According to optB88-vdW, Nb2K3AsSe11 (space group Cc) has a formation energy per atom of -0.77 eV/atom.
At the r²SCAN level, klockmannite CuSe (space group P63/mmc) shows a volume of 19.9 Å³ per atom. Experimentally, it has a volume of 19.31 Å³/atom (diffraction).
At the r²SCAN level, zinc-blende CuCl (space group F-43m) (remark: from a repeat of the vibrations alone) shows a frequency of the q = 0 transverse optical mode of 153 cm-1. Experimentally, CuCl (F-43m) has a zone-centre TO phonon of 161 cm⁻¹ (zincblende).
According to vdW-DF3-opt2, zircon-type VHoO4 has a formation energy per atom of -3.24 eV/atom.
At the DFT-LDA level, hcp Zn (space group P63/mmc) shows a longitudinal sound velocity of 4.46 km/s, a S-wave velocity VS of 2.41 km/s and a Debye temperature of 331 K. Measurements on it find a longitudinal speed of sound of 4.29 km/s (polycrystal, textured drawn bar, 15 deg from bar axis, ultrasonic), a transverse speed of sound of 2421 m/s (293 K) and a Debye temperature of 240 K (hcp, calorimetric).
According to r²SCAN, defect chalcopyrite Ga2ZnSe4 (space group I-4) has a formation energy per atom of -0.77 eV/atom.
According to GGA-PBEsol, YCl3 (space group C2/m) has a unit cell dimension a of 6.878 angstrom, a unit-cell parameter b of 11.881 angstrom, a unit-cell edge length c of 6.737 angstrom and a unit cell parameter beta of 109.16 deg. Experiment gives it a = 6.92, b = 11.94, c = 6.44 Å (diffraction, on the paper's own axes).
At the optB88-vdW level, Co2Na7O6 (space group C2/c) shows a spin moment at the Co site of 2.35 Bohr magnetons and a spin moment at the O site of 0.27 Bohr magnetons.
At the r2SCAN+D4 level, cubic Mg2Si shows a static k value of 19.4. As measured, Mg2Si (Fm-3m) has a static permittivity of 20 (300 K, quoted from Madelung's handbook).
According to SCAN, cubic Y2O3 has an aggregate shear modulus of 67.5 GPa, an orientation-averaged Young's modulus of 176 GPa, a ν (polycrystalline) of 0.304, a stiffness matrix element C11 of 224 GPa, a stiffness matrix element C12 of 112 GPa and a stiffness matrix element C13 of 112 GPa. As measured, it has a shear modulus of 69.6 GPa (ceramic, 298 K, extrapolated to zero porosity), a Young's modulus of 173 GPa (polycrystal, 293 K), a Poisson's ratio of 0.292 (cubic, polycrystal, 298 K, resonance), a C11 of 223.6 GPa (single crystal, 295 K, Brillouin spectroscopy) and a C12 of 101 GPa (cubic, single crystal, 298 K).
At the revPBE+D3 level, Cr2K3P3S12 (space group P21/c) (remark: it relaxed far from the starting structure) shows a formation energy per atom of -0.74 eV/atom.
At the LAK level, tetragonal SrC2 (space group I4/mmm) shows a calculated minimum direct band gap of 2.93 eV.
At the PBE+U level, ilmenite TiNiO3 (space group R-3) (remark: without LO-TO splitting) shows a top zone-centre optical mode of 686 cm-1. In the lab, it shows a highest zone-centre phonon of 705 cm⁻¹ (powder, Raman spectroscopy).
At the r²SCAN level, trippkeite (CuAs2O4) shows a K0 of 35 GPa.
At the r²SCAN level, wurtzite AlN (space group P63mc) shows an atomisation energy per atom of 5.82 eV/atom. In the lab, it shows a cohesive energy of 267.8 kcal/mol, or 5.806 eV per atom.
At the revPBE level, YVO4 (space group I41/amd) (remark: the highest polar mode's) shows a frequency of the q = 0 transverse optical mode of 774 cm-1.